{"formula": "LiTaSe3", "sg": "R3c, rhombohedral", "xc": "MACE-MPA-0 (machine-learned potential)", "remark": "doubtful: the cells may differ in a second way, such as a distortion that only some of them made, so their differences needn't come from the stated change", "lowest zone-center optical phonon frequency (negative if imaginary) [cm-1]": 28.99}
{"formula": "YNi4Sn", "sg": "Cmmm, orthorhombic", "xc": "AM05", "density of states within about 0.2 eV of the Fermi energy [states/eV per atom]": 0.779}
{"formula": "Cs2MgH4", "sg": "I4/mmm, tetragonal", "case": "biaxial ε_∥ = -2.4%, (100) plane", "xc": "DFT-r2SCAN", "remark": "without LO-TO splitting", "top zone-centre optical mode [cm-1]": 1096}
{"formula": "Mg2B", "sg": "P-3m1, trigonal", "xc": "DFT-r2SCAN", "ΔH_f [eV atom⁻¹]": -0.07}
{"formula": "TiNb2TaC4", "sg": "Pmm2, orthorhombic", "xc": "DFT-PBEsol", "electron-phonon resistivity at 300 K [uOhm cm]": 18.9}
{"formula": "Ge", "sg": "Pbam, orthorhombic", "xc": "DFT-PBEsol", "theoretical energy gap [eV]": 0.23}
{"formula": "hcp Rh", "sg": "P63/mmc, hexagonal", "xc": "PBEsol+DMFT", "largest long-lived d-shell local moment in the paramagnetic state [μ_B]": 0.170, "largest instantaneous d-shell magnetic moment [μ_B]": 1.333, "quasiparticle mass enhancement": 1.252}
{"formula": "cubic BAs", "sg": "F-43m, cubic", "case": "[001] axis strained uniaxially by +3%", "xc": "DFT-HSE06", "D_calc [g/cc]": 5.142, "mean nearest-neighbour distance [Å]": 2.080, "distance from arsenic to the closest atom in its first coordination shell [Å]": 2.080, "longest As–X distance (X = first-shell neighbor) [Å]": 2.080, "mean ε_trans [%]": -0.520, "observed": "unstrained BAs (F-43m): density = 5.22 g/cm³"}
{"formula": "NbTaW2Si2", "sg": "Fmm2, orthorhombic", "xc": "DFT-r2SCAN", "remark": "without LO-TO splitting", "top zone-centre optical mode [cm-1]": 470}
{"formula": "Lu2PbI2", "sg": "R-3m, rhombohedral", "case": "biaxial ε_∥ = -1.5%, (0001) plane", "xc": "HSE06+D3(BJ)", "theoretical minimum vertical band gap [eV]": 0.910, "strain energy [meV/atom]": 3.850, "average of the two in-plane principal stresses (tension taken as positive) [GPa]": -1.229}
{"formula": "AlP", "sg": "P42/mnm, tetragonal", "xc": "r²SCAN-L", "ΔH_f [eV atom⁻¹]": -0.67, "observed": "AlP (F-43m): formation enthalpy = -39.8 kcal/mol (298 K)"}
{"formula": "wurtzite GaSb", "xc": "DFT-PBEsol", "remark": "doubtful", "κ_l,avg (300 K) [W m⁻¹ K⁻¹]": 24.20, "κ_L,c(300 K) [W m⁻¹ K⁻¹]": 23.41, "average lattice thermal conductivity of the isotopically pure crystal at room temperature [W m⁻¹ K⁻¹]": 24.73, "observed": "GaSb (zincblende, F-43m): thermal conductivity = 0.35 W/(cm K), or 35 W/(m K) (300 K)"}
{"formula": "Mg3BeSe4", "sg": "P-43m", "xc": "SOGGA", "static dielectric constant ε_0": 7.8}
{"formula": "ordered Mg0.75Cd0.25O", "sg": "Pmmm, orthorhombic", "xc": "DFT-r2SCAN", "mean atomic volume [Å3/atom]": 10.4}
{"formula": "CsTiO6Cl", "sg": "P312", "case": "+2.4% biaxial strain in the (0001) plane, other dimensions held", "xc": "B1WC", "theoretical minimum vertical band gap [eV]": 2.719}
{"formula": "HfPt2Ni", "sg": "I4/mmm, tetragonal", "xc": "DFT-r2SCAN", "300 K lattice-scattering resistivity in the basal plane [uOhm cm]": 15.62, "phonon-limited electrical resistivity ρ_c at room temperature [uOhm cm]": 12.12, "electron-phonon coupling constant λ": 0.191, "electronic MFP λ_e (T = 300 K) [nm]": 11.85}
{"formula": "Cs4BeAs2", "sg": "R-3m, rhombohedral", "xc": "SG4", "theoretical minimum vertical band gap [eV]": 1.384}
{"formula": "TaW4Mo", "sg": "Cmm2, orthorhombic", "xc": "MACE-MPA-0 (machine-learned potential)", "mean atomic volume [Å3/atom]": 16.3}
{"formula": "Al3GaN2As2", "sg": "Amm2, orthorhombic", "xc": "PET-OMAD-S (machine-learned potential)", "remark": "without LO-TO splitting", "top zone-centre optical mode [cm-1]": 556}
{"formula": "MgBe3Se4", "sg": "P-43m, cubic", "xc": "DFT (LDA)", "hole effective mass (harmonic mean over directions) [m_0]": 0.425, "VRH shear modulus G [GPa]": 35.91, "E_VRH [GPa]": 92.64, "highest Γ-point phonon frequency of the simulation cell [cm-1]": 549.4, "excess enthalpy over a mechanical mixture of F-43m MgSe and F-43m BeSe [meV/atom]": 73.66, "Poisson's ratio (Voigt–Reuss–Hill average)": 0.290}
{"formula": "MgScCuSn", "sg": "F-43m, cubic", "xc": "DFT-PBEsol", "electron-phonon resistivity at 300 K [uOhm cm]": 30.0}
{"formula": "Cd2Si2PSbAs2", "sg": "C2, monoclinic", "xc": "MACE-MPA-0 (machine-learned potential)", "VRH shear modulus G [GPa]": 22.39, "E_VRH [GPa]": 59.67, "highest Γ-point phonon frequency of the simulation cell [cm-1]": 402.9, "excess enthalpy over a mechanical mixture of C2 Cd2Si2PAs3 and C2 Cd2Si2PSb3 [meV/atom]": 4.387, "Poisson's ratio (Voigt–Reuss–Hill average)": 0.332, "v_L (polycrystal) [km/s]": 4.315}
{"formula": "RbAuSe", "sg": "Cmcm, orthorhombic", "xc": "MACE-MPA-0 (machine-learned potential)", "mean atomic volume [Å3/atom]": 34.9, "observed": "volume = 31.76 Å³/atom (diffraction)"}
{"formula": "MoCr7", "sg": "I4/mmm, tetragonal", "case": "biaxial ε_∥ = +2%, (001) plane", "xc": "DFT-HSE06", "lowest zone-center optical phonon frequency (negative if imaginary) [cm-1]": -46.44}
{"formula": "Co2WAl", "sg": "P4/mmm, tetragonal", "xc": "DFT-r2SCAN", "D_calc [g/cc]": 11.37, "mean nearest-neighbour distance [Å]": 2.475, "lattice constant a [Å]": 2.706, "c lattice constant [Å]": 6.555, "average nearest-neighbor distance at the 14-coordinate Co site [Å]": 2.683}
{"formula": "MgTl2SiSe4", "sg": "I-42m", "case": "+1% biaxial strain in the (001) plane", "xc": "DFT (LDA)", "mean atomic volume [Å3/atom]": 24.8}
{"formula": "BaBi2O6", "sg": "P-31m, trigonal", "xc": "WC", "remark": "doubtful: it includes the strain energy of another functional's geometry", "ΔH_f [eV atom⁻¹]": -1.43}
{"formula": "SnCdSeTe", "sg": "P4mm", "xc": "SevenNet-l3i5 (machine-learned potential)", "bulk modulus K [GPa]": 29}
{"formula": "CaAl2S4", "sg": "R-3m, rhombohedral", "case": "[1-100], [0001] shear strain component = +4.5%", "xc": "vdW-DF3-opt2", "strain energy [meV/atom]": 2.126, "τ [GPa]": 0.696}
{"formula": "Li2CaI4", "sg": "C2/m, monoclinic", "xc": "PET-OMat-S (machine-learned potential)", "VRH shear modulus G [GPa]": 5.41, "E_VRH [GPa]": 13.88, "Poisson's ratio (Voigt–Reuss–Hill average)": 0.284, "v_L (polycrystal) [km/s]": 2.257, "transverse elastic wave velocity in the polycrystal [km/s]": 1.240, "Debye temperature from elastic constants [K]": 122.5}
{"formula": "BaCa3Te4", "sg": "P4/mmm", "xc": "DFT-HSE06", "theoretical energy gap [eV]": 2.22}
{"formula": "Sn2PtS3Se3", "sg": "P3m1, trigonal", "case": "[0001] axis strained uniaxially by -1.2%", "xc": "r²SCAN+D3(BJ)", "mean ε_trans [%]": 0.112}